Calculated properties

* ZrCo5 in No. 216: EAM (force field) Voigt–Reuss–Hill shear modulus 64.20 GPa, E_Hill 172.3 GPa, C11 245.2 GPa, C12 149.2 GPa, C44 78.03 GPa, VRH Poisson's ratio 0.342
* tetragonal SiS2: r2SCAN Voigt–Reuss–Hill shear modulus 22.15 GPa, E_Hill 53.46 GPa, C11 59.79 GPa, C12 -2.35 GPa, C13 29.65 GPa, C33 55.83 GPa
* MgY3O in Pm-3m: PBEsol Voigt–Reuss–Hill shear modulus 50.50 GPa, E_Hill 123.3 GPa, C11 133.6 GPa, C12 43.61 GPa, C44 54.54 GPa, VRH Poisson's ratio 0.221
* MnTiNbAu in No. 99: PET-OMat-S (machine-learned potential) Voigt–Reuss–Hill shear modulus 51.43 GPa, E_Hill 136.9 GPa, C11 178.3 GPa, C12 122.0 GPa, C13 103.7 GPa, C33 195.6 GPa
* In3Al2As5 in No. 44: PET-MAD-S 1.6+D3(BJ) (machine-learned potential) Voigt–Reuss–Hill shear modulus 30.46 GPa, E_Hill 78.69 GPa, VRH Poisson's ratio 0.292, Vickers hardness (empirical model) 4.600 GPa, longitudinal sound velocity vl (polycrystalline) 4.551 km/s, vt (polycrystal) 2.468 km/s
* MgPbSn2Te4 in No. 10: PBEsol Voigt–Reuss–Hill shear modulus 25.60 GPa, E_Hill 64.96 GPa, VRH Poisson's ratio 0.269, longitudinal sound velocity vl (polycrystalline) 3.487 km/s, vt (polycrystal) 1.960 km/s, Debye temperature from elastic wave velocities 207.8 K
* Be4CdS5 in I-4m2: PET-OMAD-S (machine-learned potential) Voigt–Reuss–Hill shear modulus 46.69 GPa, E_Hill 118.4 GPa, C11 156.1 GPa, C12 30.82 GPa, C13 62.72 GPa, C33 142.3 GPa
* KGaO2 in No. 122: PET-OMAD-S (machine-learned potential) Voigt–Reuss–Hill shear modulus 26.94 GPa, E_Hill 70.87 GPa, C11 143.3 GPa, C12 41.04 GPa, C13 52.15 GPa, C33 58.33 GPa
* HfZrZnIn in No. 99: PET-OMAD-S (machine-learned potential) Voigt–Reuss–Hill shear modulus 46.86 GPa, E_Hill 122.0 GPa, C11 145.9 GPa, C12 75.31 GPa, C13 84.98 GPa, C33 142.0 GPa
* Zn3PI3 in No. 6: PET-OMAD-S (machine-learned potential) Voigt–Reuss–Hill shear modulus 16.98 GPa, E_Hill 42.67 GPa, VRH Poisson's ratio 0.256, longitudinal sound velocity vl (polycrystalline) 3.220 km/s, vt (polycrystal) 1.843 km/s, Debye temperature from elastic wave velocities 198.8 K
* Hf4CO3 in No. 221: SevenNet-l3i5 (machine-learned potential) Voigt–Reuss–Hill shear modulus 65.30 GPa, E_Hill 183.4 GPa, C11 511.4 GPa, C12 221.9 GPa, C44 35.80 GPa, VRH Poisson's ratio 0.404
* Y2Cu2GeSn in No. 156: PET-OMAD-S (machine-learned potential) Voigt–Reuss–Hill shear modulus 56.05 GPa, E_Hill 138.7 GPa, C11 170.5 GPa, C12 65.90 GPa, C13 53.08 GPa, C33 120.5 GPa
* Ta4CuGa in No. 97: PET-OMat-S (machine-learned potential) Voigt–Reuss–Hill shear modulus 92.21 GPa, E_Hill 237.9 GPa, C11 300.5 GPa, C12 155.1 GPa, C13 122.6 GPa, C33 297.5 GPa
* marcasite-type FeSe2 in No. 58: r2SCAN Voigt–Reuss–Hill shear modulus 101.8 GPa, E_Hill 240.6 GPa, VRH Poisson's ratio 0.182, longitudinal sound velocity vl (polycrystalline) 6.032 km/s, vt (polycrystal) 3.761 km/s
* Au3Ag4 in No. 71: MACE-MPA-0 (machine-learned potential) Voigt–Reuss–Hill shear modulus 26.50 GPa, E_Hill 73.02 GPa, VRH Poisson's ratio 0.378, longitudinal sound velocity vl (polycrystalline) 3.163 km/s, vt (polycrystal) 1.401 km/s, Debye temperature from elastic wave velocities 179.8 K
* MgGe2O5 in No. 63: rigid-ion Morse (force field) Voigt–Reuss–Hill shear modulus 87.59 GPa, E_Hill 226.4 GPa, VRH Poisson's ratio 0.292, longitudinal sound velocity vl (polycrystalline) 7.874 km/s, vt (polycrystal) 4.266 km/s, Debye temperature from elastic wave velocities 641.9 K
* CaLa2Ga3 in No. 123: SevenNet-0 (machine-learned potential) Voigt–Reuss–Hill shear modulus 12.67 GPa, E_Hill 34.70 GPa, C11 52.50 GPa, C12 40.07 GPa, C13 39.62 GPa, C33 55.03 GPa
* LiAg2NbSe3S in No. 8: PET-OMat-S (machine-learned potential) Voigt–Reuss–Hill shear modulus 8.73 GPa, E_Hill 22.38 GPa, highest Γ-point phonon frequency of the simulation cell 405.3 cm^-1, mixing energy relative to LiAg2NbSe4 and LiAg2NbS4 in the P-42m structure -1.171 meV atom⁻¹, VRH Poisson's ratio 0.281, longitudinal sound velocity vl (polycrystalline) 2.649 km/s
* SnGe7C4 in P3m1: PET-MAD-S 1.6 (machine-learned potential) Voigt–Reuss–Hill shear modulus 73.13 GPa, E_Hill 180.7 GPa, C11 202.2 GPa, C12 60.11 GPa, C13 58.85 GPa, C33 271.8 GPa
* Cs2AcLaSe4 in No. 10: PET-MAD-S 1.6 (machine-learned potential) Voigt–Reuss–Hill shear modulus 20.03 GPa, E_Hill 49.73 GPa, highest Γ-point phonon frequency of the simulation cell 155.8 cm^-1, VRH Poisson's ratio 0.241, longitudinal sound velocity vl (polycrystalline) 3.327 km/s, vt (polycrystal) 1.943 km/s
* wurtzite GaP: PET-OMAD-S (machine-learned potential) Voigt–Reuss–Hill shear modulus 44.40 GPa, E_Hill 111.8 GPa, ΔE relative to the ZB phase 6.24 meV atom⁻¹, VRH Poisson's ratio 0.259, Vickers hardness (empirical model) 6.704 GPa, longitudinal sound velocity vl (polycrystalline) 5.726 km/s; vs experiment: GaP (F-43m): shear modulus = 55.3 GPa (isotropic average of measured elastic constants), Young's modulus = 142 GPa, Poisson's ratio = 0.31 (single crystal), Knoop hardness = 9.5 GPa, longitudinal speed of sound = 6.32 km/s (298 K)
* HfGeN2O in No. 107: MACE-MPA-0 (machine-learned potential) Voigt–Reuss–Hill shear modulus 40.16 GPa, E_Hill 109.7 GPa, C11 166.2 GPa, C12 132.5 GPa, C13 101.1 GPa, C33 223.2 GPa
* Ga4PAsSb2 in Amm2: PBEsol Voigt–Reuss–Hill shear modulus 36.04 GPa, E_Hill 90.35 GPa, VRH Poisson's ratio 0.253, Vickers hardness (empirical model) 5.442 GPa, longitudinal sound velocity vl (polycrystalline) 4.555 km/s, vt (polycrystal) 2.618 km/s
* MgHg3SeTe3 in No. 38: PBEsol Voigt–Reuss–Hill shear modulus 12.87 GPa, E_Hill 35.03 GPa, highest Γ-point phonon frequency of the simulation cell 259.8 cm^-1, VRH Poisson's ratio 0.361, longitudinal sound velocity vl (polycrystalline) 2.928 km/s, vt (polycrystal) 1.366 km/s
* IrCu in P4mm: PET-OMat-S (machine-learned potential) Voigt–Reuss–Hill shear modulus 96.67 GPa, E_Hill 251.9 GPa, C11 371.2 GPa, C12 150.7 GPa, C13 168.0 GPa, C33 240.4 GPa
* NaGeO6I in No. 149: PBEsol Voigt–Reuss–Hill shear modulus 35.45 GPa, E_Hill 89.87 GPa, C11 223.4 GPa, C12 97.94 GPa, C13 17.63 GPa
* Fe2CoPt2Ni in No. 99: MACE-MPA-0 (machine-learned potential) Voigt–Reuss–Hill shear modulus 95.95 GPa, E_Hill 250.7 GPa, C11 361.9 GPa, C12 98.71 GPa, C13 178.5 GPa, C33 307.4 GPa
* RbNa2As in No. 166: BEEF-vdW Voigt–Reuss–Hill shear modulus 9.96 GPa, E_Hill 23.56 GPa, C11 43.37 GPa, C12 11.93 GPa, C13 1.73 GPa, C33 14.20 GPa
* LiAgB2O4 in I-4: MACE-MPA-0 (machine-learned potential) Voigt–Reuss–Hill shear modulus 75.11 GPa, E_Hill 197.6 GPa, C11 301.5 GPa, C12 107.1 GPa, C13 137.1 GPa, C33 243.6 GPa
* SrHfCu4Al2 in No. 187: MACE-MPA-0 (machine-learned potential) Voigt–Reuss–Hill shear modulus 35.56 GPa, E_Hill 90.90 GPa, C11 143.7 GPa, C12 56.59 GPa, C13 47.66 GPa, C33 69.68 GPa
* AuCuAl2Te4 in No. 121: PET-OMAD-S+D3(BJ) (machine-learned potential) Voigt–Reuss–Hill shear modulus 13.57 GPa, E_Hill 37.92 GPa, C11 73.37 GPa, C12 56.64 GPa, C13 54.63 GPa, C33 78.01 GPa
* CsInS2 in R-3m: MACE-MPA-0 (machine-learned potential) Voigt–Reuss–Hill shear modulus 19.74 GPa, E_Hill 51.46 GPa, C11 67.02 GPa, C12 34.58 GPa, C13 24.75 GPa, C33 91.80 GPa